Compound, Symmetry, System, Method, Remark, Result, observed
rhombohedral Y2O3, R-3c, at the lattice parameters of In2O3, HSE06, -, calculated minimum direct energy gap 6.758 eV, "unstrained Y2O3 (cubic, Ia-3): band gap 5.6 eV"
hexagonal AlBNAs, P-6m2, uniaxial [11-20] strain of +2%, PET-OMat-S+D3(BJ) (machine-learned potential), -, volume per atom 15 A^3/atom, -
monoclinic WReS2Se2, Pm, -, PBE+D3(BJ), -, calculated band gap 0.0 eV, -
rhombohedral ordered InP0.2As0.6Sb0.2, R3m, -, SevenNet-l3i5 (machine-learned potential), -, volume per atom 30 A^3/atom, -
orthorhombic Zr3NbTi4Si8, Pmm2, "biaxial ε_∥ = +2.4%, (010) plane", optB88-vdW, -, average DOS within approximately ±0.4 eV of the Fermi level 0.572 states/eV per atom, -
theta-TaN, P-6m2, -1.5% biaxial strain in the (0001) plane, SCAN, -, volume per atom 10 A^3/atom, unstrained TaN (P-6m2): volume 10.78 Å³/atom (diffraction)
BiSbS3, -, freestanding sheet, rSCAN, doubtful, EA 5.3 eV, -
tetragonal CuSnO2, P4mm, "biaxial ε_∥ = -2.4%, (001) plane", rev-vdW-DF2, -, Fermi-surface average of v_F 5.170 10⁵ m/s; ΔE vs. the undeformed cell 11.98 meV per atom; direction-averaged in-plane stress σ_ip (positive for tension) -5.360 GPa, -
tetragonal TiTaNbCo9, P4mm, -, PBEsol, doubtful: it includes the strain energy of another functional's geometry, formation energy from the elements -0.2 eV per atom, -
MgS2, P63/mmc, -, PBE, -, volume per atom 21 A^3/atom, -
CrSSe, P3m1, +1% biaxial strain in the (0001) plane, rev-vdW-DF2, -, out-of-plane strain normal to (0001) -0.972 %, -
Li2TaNbS6, R3, -, PBE, -, calculated minimum direct energy gap 0.586 eV, -
tetragonal NaLaTi2O6, P4/mmm, "+3.6% shear, axes [100] and [001]", PBEsol, -, calculated band gap 1.9 eV, -
Pb6O, P-31c, "-3% biaxial strain in the (0001) plane, other dimensions held", PBEsol, -, average nearest-neighbor distance 2.504 Å; shortest bond length from O to its first coordination sphere 2.504 Å; distance from O to its farthest first-shell neighbor 2.504 Å, -
Ti3Al, P63/mmc, -, MACE-MPA-0 (machine-learned potential), without LO-TO splitting, highest Γ-point phonon frequency 267 cm⁻¹, -
orthorhombic LiBiI4, Imma, "biaxial ε_∥ = -1%, (001) plane", PBE, -, ΔE vs. the undeformed cell 0.499 meV per atom; direction-averaged in-plane stress σ_ip (positive for tension) -0.179 GPa, -